First-principles data

* Fe6In2N (P4/mmm): GGA-PBEsol largest atomic spin magnetic moment 2.393 Bohr magnetons, magnetocrystalline anisotropy K per atom (K > 0 for an easy axis) -0.010 meV atom⁻¹, MCA energy density (+ easy axis, − easy plane) -0.141 MJ/m³, orbital magnetic moment of the most magnetic element 0.047 Bohr magnetons
* CoCuPt4W2 (P4/mmm): SevenNet-0 (machine-learned potential) lowest zone-center optical phonon frequency (negative if imaginary) 42.11 1/cm
* C14H8S2 (P2_1/c): HSE06+D3 average volume per atom 11.2 Å³/atom; vs expt.: volume 11.02 Å³/atom (123 K, diffraction)
* Co5Mn4 (I4/mmm), [100] axis strained uniaxially by +3.6%: GGA-PBEsol average volume per atom 11.1 Å³/atom